Calculated properties

compound, space group, system, functional, remark, result, experimental value
L12-ordered Fe3Pt, -, "double counting: fixed, bands: r2scan, kelvin: 600", "r2SCAN+DMFT at 600 K with a fixed double counting, paramagnetic", -, paramagnet's gap by DMFT 0.0 eV; lasting local moment by DMFT 1.90 μB; instantaneous local moment by DMFT 2.467 μB, -
Mn2Ir4GaGe, "R-3m, #166", "double counting: fixed, bands: pbesol, kelvin: 600", "PBEsol+DMFT at 600 K with a fixed double counting, paramagnetic", -, paramagnet's gap by DMFT 0.0 eV; paramagnet's largest lasting local moment along one axis by DMFT 3.80 μB; largest instantaneous local moment along one axis by DMFT 3.92 μB, -
Sm3CoGa2, "Pnma, #62", -, "PBEsol+DMFT at 600 K with a fixed double counting, paramagnetic", 4f levels left out; 4f moments left out, "paramagnet's gap by DMFT 0.0 eV; mass enhancement by DMFT 1.12; electronic heat capacity coefficient γ by DMFT, per formula unit 17.1 mJ/(mol K²); instantaneous local moment by DMFT 1.499 μB; lasting local moment by DMFT 0.23 μB", -
Ta2CoB2, "P4/mbm, #127", -, "PBEsol+DMFT at 600 K with a fixed double counting, paramagnetic", -, "paramagnet's gap by DMFT 0.0 eV; mass enhancement by DMFT 2.37; electronic heat capacity coefficient γ by DMFT, per formula unit 43.0 mJ/(mol K²); largest instantaneous local moment along one axis by DMFT 1.62 μB; paramagnet's largest lasting local moment along one axis by DMFT 0.92 μB", -
NbCo2Ni, "R-3m, #166", -, "PBEsol+DMFT at 600 K with a fixed double counting, paramagnetic", -, "paramagnet's gap by DMFT 0.0 eV; mass enhancement by DMFT 1.54; electronic heat capacity coefficient γ by DMFT, per formula unit 14.8 mJ/(mol K²); largest instantaneous local moment along one axis by DMFT 1.74 μB; paramagnet's largest lasting local moment along one axis by DMFT 0.30 μB", -
Y2ScFeGe3, "C2/m, #12", "double counting: fixed, bands: r2scan, kelvin: 600", "r2SCAN+DMFT at 600 K with a fixed double counting, paramagnetic", -, paramagnet's gap by DMFT 0.0 eV; paramagnet's largest lasting local moment along one axis by DMFT 0.98 μB; largest instantaneous local moment along one axis by DMFT 2.04 μB, -
NdFeRu, "Imma, #74", -, "r2SCAN+DMFT at 600 K with a fixed double counting, paramagnetic", 4f levels left out; 4f moments left out, paramagnet's gap by DMFT 0.0 eV; largest instantaneous local moment along one axis by DMFT 2.41 μB; paramagnet's largest lasting local moment along one axis by DMFT 1.86 μB, -
Ti5CuSb3, "P6_3/mcm, #193", -, "PBEsol+DMFT at 600 K with a fixed double counting, paramagnetic", -, "paramagnet's gap by DMFT 0.0 eV; mass enhancement by DMFT 1.25; electronic heat capacity coefficient γ by DMFT, per formula unit 14.5 mJ/(mol K²); largest instantaneous local moment along one axis by DMFT 1.70 μB; paramagnet's largest lasting local moment along one axis by DMFT 0.18 μB", -
NiAs-type iron monoantimonide, -, -, "PBEsol+DMFT at 600 K with a fixed double counting, paramagnetic", -, "paramagnet's gap by DMFT 0.0 eV; mass enhancement by DMFT 2.68; electronic heat capacity coefficient γ by DMFT, per formula unit 19.1 mJ/(mol K²); largest instantaneous local moment along one axis by DMFT 2.09 μB; paramagnet's largest lasting local moment along one axis by DMFT 1.28 μB", -
TiGeSb, "P4/nmm, #129", -, "PBEsol+DMFT at 600 K with a fixed double counting, paramagnetic", -, "paramagnet's gap by DMFT 0.0 eV; mass enhancement by DMFT 1.10; electronic heat capacity coefficient γ by DMFT, per formula unit 3.5 mJ/(mol K²); largest instantaneous local moment along one axis by DMFT 1.65 μB; paramagnet's largest lasting local moment along one axis by DMFT 0.10 μB", -
Fe11O12, P-1, "double counting: fixed, bands: pbesol, kelvin: 600", "PBEsol+DMFT at 600 K with a fixed double counting, paramagnetic", -, paramagnet's gap by DMFT 0.0 eV; paramagnet's largest lasting local moment along one axis by DMFT 4.10 μB; largest instantaneous local moment along one axis by DMFT 4.16 μB, -
Ti4MnRu3, P4/mmm, -, "r2SCAN+DMFT at 600 K with a fixed double counting, paramagnetic", -, paramagnet's gap by DMFT 0.0 eV, -
MnCoAl2, "I4/mmm, #139", "double counting: fixed, bands: pbesol, kelvin: 600", "PBEsol+DMFT at 600 K with a fixed double counting, paramagnetic", -, paramagnet's gap by DMFT 0.0 eV; paramagnet's largest lasting local moment along one axis by DMFT 2.36 μB; largest instantaneous local moment along one axis by DMFT 2.77 μB, -
Fe5B2, "C2/c, #15", "double counting: fixed, bands: pbesol, kelvin: 600", "PBEsol+DMFT at 600 K with a fixed double counting, paramagnetic", -, "paramagnet's gap by DMFT 0.0 eV; mass enhancement by DMFT 2.71; electronic heat capacity coefficient γ by DMFT, per formula unit 100.7 mJ/(mol K²); lasting local moment by DMFT 1.39 μB; instantaneous local moment by DMFT 2.183 μB", -
Er3Co2Ge4, "C2/m, #12", -, "r2SCAN+DMFT at 600 K with a fixed double counting, paramagnetic", 4f levels left out; 4f moments left out, paramagnet's gap by DMFT 0.0 eV; mass enhancement by DMFT 1.25; instantaneous local moment by DMFT 1.419 μB; lasting local moment by DMFT 0.24 μB, -
NbVB3, Cmcm, -, "r2SCAN+DMFT at 600 K with a fixed double counting, paramagnetic", -, "paramagnet's gap by DMFT 0.0 eV; mass enhancement by DMFT 1.15; electronic heat capacity coefficient γ by DMFT, per formula unit 4.7 mJ/(mol K²); largest instantaneous local moment along one axis by DMFT 1.76 μB; paramagnet's largest lasting local moment along one axis by DMFT 0.09 μB", -
1T-chromium diselenide, -, "j: 0.25, double counting: fixed, bands: pbesol, kelvin: 600", "PBEsol+DMFT at 600 K with J = 0.25 eV and a fixed double counting, paramagnetic", -, "paramagnet's gap by DMFT 0.0 eV; mass enhancement by DMFT 1.98; electronic heat capacity coefficient γ by DMFT, per formula unit 18.4 mJ/(mol K²); paramagnet's largest lasting local moment along one axis by DMFT 1.11 μB; largest instantaneous local moment along one axis by DMFT 2.04 μB", "CrSe2 (1H (trigonal prismatic) monolayer, P63/mmc): band gap = 0.75 eV (monolayer, film, nanostructure, scanning tunneling spectroscopy)"
FeIr3, "Pm-3m, #221", -, "r2SCAN+DMFT at 600 K with a fixed double counting, paramagnetic", -, "paramagnet's gap by DMFT 0.0 eV; mass enhancement by DMFT 1.34; electronic heat capacity coefficient γ by DMFT, per formula unit 12.8 mJ/(mol K²); largest instantaneous local moment along one axis by DMFT 1.99 μB; paramagnet's largest lasting local moment along one axis by DMFT 0.68 μB", -
cubic perovskite BaMoO3, Pm-3m, "j: 0.25, double counting: following, bands: pbesol, kelvin: 600", "PBEsol+DMFT at 600 K with J = 0.25 eV, paramagnetic", -, "paramagnet's gap by DMFT 0.0 eV; mass enhancement by DMFT 1.38; electronic heat capacity coefficient γ by DMFT, per formula unit 7.4 mJ/(mol K²); paramagnet's largest lasting local moment along one axis by DMFT 0.34 μB; largest instantaneous local moment along one axis by DMFT 1.64 μB", -
Ti5TaOs4, "R-3m, #166", "double counting: fixed, bands: r2scan, kelvin: 600", "r2SCAN+DMFT at 600 K with a fixed double counting, paramagnetic", -, "paramagnet's gap by DMFT 0.0 eV; mass enhancement by DMFT 1.05; electronic heat capacity coefficient γ by DMFT, per formula unit 14.0 mJ/(mol K²); lasting local moment by DMFT 0.06 μB; instantaneous local moment by DMFT 1.561 μB", -
HfVI6, "P-31m, #162", "u: 5.0, double counting: following, bands: pbesol, kelvin: 600", "PBEsol+DMFT at 600 K with U = 5 eV, paramagnetic", -, paramagnet's gap by DMFT 1.52 eV; paramagnet's largest lasting local moment along one axis by DMFT 3.01 μB; largest instantaneous local moment along one axis by DMFT 3.14 μB, -
BaNb4O6, "P4/mmm, #123", -, "PBEsol+DMFT at 600 K with a fixed double counting, paramagnetic", -, "paramagnet's gap by DMFT 0.0 eV; mass enhancement by DMFT 1.14; electronic heat capacity coefficient γ by DMFT, per formula unit 8.4 mJ/(mol K²); instantaneous local moment by DMFT 1.546 μB; lasting local moment by DMFT 0.16 μB", -
NdTiGe, "P4/nmm, #129", "double counting: fixed, bands: pbesol, kelvin: 600", "PBEsol+DMFT at 600 K with a fixed double counting, paramagnetic", 4f levels left out; 4f moments left out, "paramagnet's gap by DMFT 0.0 eV; mass enhancement by DMFT 1.24; electronic heat capacity coefficient γ by DMFT, per formula unit 13.3 mJ/(mol K²); paramagnet's largest lasting local moment along one axis by DMFT 0.37 μB; largest instantaneous local moment along one axis by DMFT 1.66 μB", -
Co20Al3B6, "Fm-3m, #225", -, "r2SCAN+DMFT at 600 K with a fixed double counting, paramagnetic", -, paramagnet's gap by DMFT 0.0 eV; largest instantaneous local moment along one axis by DMFT 1.47 μB; paramagnet's largest lasting local moment along one axis by DMFT 0.46 μB, -